{"compound": "scheelite-type zirconium germanate", "method": "PBE0", "remark": "without LO-TO splitting", "highest phonon wavenumber at q = 0 (without LO–TO splitting) [cm^-1]": 809, "experimental value": "highest zone-centre phonon 802 cm⁻¹ (powder, Raman spectroscopy)"}
{"compound": "ilmenite-type NaNbO3", "space_group": "R-3", "method": "r2SCAN+rVV10", "maximum directional lattice thermal conductivity at 300 K from the Boltzmann transport equation with r2SCAN [W m⁻¹ K⁻¹]": 6.75}